First-principles data

At the DFT (PBE) level, a sheet of CrNbSe4 [P2/m] (1 layer) shows an electronic DOS in a window of about ±0.2 eV centered on the Fermi energy of 0.343 states/eV per atom, a spin polarization near the Fermi level of 7.00 % and a largest local magnetic moment (spin contribution) of 2.947 μ_B.
At the AM05 level, B20 manganese monosilicide [P2_13] (remark: doubtful: it includes the strain energy of another functional's geometry) shows a ΔEf of -0.6 eV/atom. In experiments on it, the formation enthalpy is -58.8 kJ/mol, or -0.305 eV/atom (298 K).
At the PBE+D3 level, a neutral vacant Ga site (Va_Ga) in wurtzite gallium phosphide (36-atom cell) shows a total spin magnetic moment of the cell of 0.955 μ_B and a largest local magnetic moment (spin contribution) of 0.113 μ_B.
According to DFT (PBE), a two-dimensional structure of CdMgCl4 has an ionization potential of 8.0 eV.
At the DFT (PBE) level, the (100) rutile germanium dioxide surface [P4_2/mnm] (6.6 Å film) shows a conduction band minimum below the vacuum level of 6.0 eV.
According to DFT (PBEsol), Al-site Si (Si_Al) in NiAlF5 [C2/m] (1 in 4) (remark: doubtful) has a computed energy separation between the highest filled and lowest empty states of 0.000 eV.
At the PBE+D3(BJ) level, MoSeTe [Pmma] shows a volume per atom of 22 A^3/atom.
At the DFT (PBE) level, γ′-TaCo3 shows a volume per atom of 12 A^3/atom. Experiment gives it a volume of 12.36 Å³/atom (diffraction).
According to DFT (r2SCAN), a neutral Cl vacancy in Ca2AsCl [P3m1] (36-atom cell) has a total spin magnetic moment of the cell of 1 μ_B and a largest local magnetic moment (spin contribution) of 0.028 μ_B.
According to mBJ, HfSiTe4 [Cmc2_1] has a hole effective mass mh* harmonically averaged over directions of 0.591 m₀.
At the r2SCANh level, GeCSi10 [Cm] shows a computed band gap of 0.6 eV.
According to DFT (PBE), the (100) surface of Ti2PtPdSi2 [Pmn21] (7.6 Å film) has a surface formation energy of 2.2 J/m^2.
According to SevenNet-0 (machine-learned potential), BaCuF4 [Cmc21] has a volume per atom of 15 A^3/atom. In the lab, it shows a volume of 14.46 Å³/atom (diffraction).
According to DFT (PBE), the (10-10) CoZn surface [P6/mmm] (11.3 Å film) has a surface formation energy of 1.3 J/m^2.
According to DFT (PBEsol), a two-dimensional structure of HfPtS2Te2 [Pm] (2 layers) (remark: doubtful) has a workfunction of 5.4 eV.
At the WC level, a neutral vacant P site (Va_P) in indium phosphide (32-atom cell, P-rich) (remark: doubtful: it includes the strain energy of another functional's geometry) shows a defect formation energy of 2.7 eV.
According to DFT (PBE), δ′-niobium nitride [P6_3/mmc] has a ΔEf of -1.2 eV/atom. Measurements on NbN (hexagonal) find a formation enthalpy of -55.9 kcal/mol (298 K).
At the DFT (PBE) level, the (010) copper diselenide surface [Pnnm] (12.2 Å film) shows an electronic DOS in a window of about ±0.2 eV centered on the Fermi energy of 0.533 states/eV per atom.
At the DFT-LDA level, Nb2VSnO8 [Imm2] shows a ΔEf of -2.7 eV/atom.
At the DFT (PBEsol) level, the (010) surface of SnGeO4 [Cmmm] (13.1 Å film) shows a computed direct gap Eg,dir of 1.019 eV.
At the DFT (PBE) level, a neutral vacant O site (Va_O) (site 3 of 4) in HZO [Pc] (24-atom cell) shows an average displacement of first-nearest-neighbor atoms away from the defect site of -0.004 Å and a maximum displacement of a host atom from its unrelaxed position of 0.092 Å.
At the DFT (PBEsol) level, the (11-20) ZnSiSb2 surface [R3m] (10.7 Å film) shows a workfunction of 4.5 eV.
According to DFT-LDA, a sheet of 2H-SnS2 [P-3m1] (1 layer) has a cleaving energy of 0.2 J/m^2.
According to DFT-LDA, a (110)-oriented film of hafnium carbide (about 10 Å thick, with S for the outermost C) has a mean nearest-neighbour (NN) spacing of 2.227 Å, a vertical height h between the lowest and highest atoms of 9.012 Å and a substituent–host NN distance in the slab of 2.369 Å.
According to TPSS, antimonselite (antimony selenide) has a hole effective mass mh* harmonically averaged over directions of 0.454 m₀.
According to r2SCAN+rVV10, MnFeGa2F10 [C2/m] has a volume per atom of 13 A^3/atom.
At the r2SCAN+rVV10 level, a neutral vacant Hf site (Va_Hf) (site 3 of 3) in Hf3SSe5 [P3m1] (63-atom cell, from the pure elements) (remark: doubtful: it includes the strain energy of another functional's geometry) shows a defect formation energy of 7.8 eV.
At the DFT (PBE) level, Ba3SrSi8 [R32] shows a transverse acoustic velocity vT in polycrystalline form of 2.911 km s⁻¹ and a ΘD (elastic) of 328.4 K.
According to PET-OMAD-S+D3(BJ) (machine-learned potential), a two-dimensional structure of tungsten disulfide [P6_3/mmc] (4 layers) has a cleaving energy of 1.0 J/m^2.
At the DFT-LDA level, the (010) B27 titanium monosilicide surface (5.5 Å film) (remark: doubtful: it includes the strain energy of another functional's geometry) shows a surface formation energy of 2.3 J/m^2.
According to MACE-MPA-0 (machine-learned potential), In4PAs2Sb [Pmm2] has a K0 of 51 GPa.
According to WC, RbKSn2O3 [R-3m] has a computed band gap of 0.9 eV.